Task: estimate the PBEsol result for BaCuSi$_{2}$P$_{3}$ (P2$_{1}$/m).
Answer: calculated largest energy gap near the Fermi level 0.247 eV and calculated highest occupied to lowest unoccupied eigenvalue gap 0.247 eV

Task: estimate the PBEsol result for Sn$_{2}$TiO$_{4}$ (P4$_{2}$/mbc).
Answer: calculated largest energy gap near the Fermi level 1.044 eV and calculated highest occupied to lowest unoccupied eigenvalue gap 1.044 eV
As measured, Sn2TiO4 (P42/mbc) has an optical gap of 1.5 eV (roughly, the onset of the photovoltage, at an unstated temperature, by surface photovoltage spectroscopy, on a powder).

Task: estimate the HSE06 result for LaAlGeO5 (C2/c).
Answer: calculated largest energy gap near the Fermi level 5.491 eV and calculated highest occupied to lowest unoccupied eigenvalue gap 5.491 eV

Task: estimate the PBEsol result for a neutral lithium vacancy ($\mathrm{V_{Li}}$) (site 2 of 3) in Li$_{3}$BiO$_{4}$ (P2/c) (32-atom supercell).
Answer: calculated largest energy gap near the Fermi level 1.563 eV and calculated highest occupied to lowest unoccupied eigenvalue gap 0.000 eV